Simulation summary

Formula & Symmetry & System & expt. & Theory & Theoretical band gap [eV] \\
\hline
trigonal Zn₅MgO₆ & P3m1 & - & - & evGW@r2SCAN & 3.7 \\
monoclinic AsSeI & P2₁/m & - & - & PBE0 & 2.3 \\
rhombohedral RhKSe₂ & R3m & +3% equibiaxial strain in (0001) & - & HSE12 & 1.9 \\
MgBePb2P4 & I-4 & - & - & DD-PBE0 & 0.6 \\
α-VSr₂O₄ & - & - & VSr2O4 (I4/mmm): band gap 0.2 eV (film, optical conductivity) & PBEsol+SOC & 0.0 \\
WB4 & P63/mmc & - & - & sX-LDA & 0.0 \\
trigonal Be₂LiNaSb₂ & P-3m1 & +1.2% axial strain in the [11-20] direction & - & HSE06 & 1.4 \\
monoclinic Zn₂CdMgS₄ & Cm & - & - & WC & 1.8 \\
CdMg3O4 & R-3m & - & - & HSE06 & 4.0 \\
rhombohedral IrLa₂Ca & R3m & - & - & HSE06 & 0.0 \\
CuAgSe4O10 & P-1 & - & - & PBEsol+U & 0.2 \\
monoclinic Y₂O₃ & C2/m & - & Y2O3 (Ia-3): band gap 5.6 eV (approximate value) & DD-RSH-CAM & 7.1 \\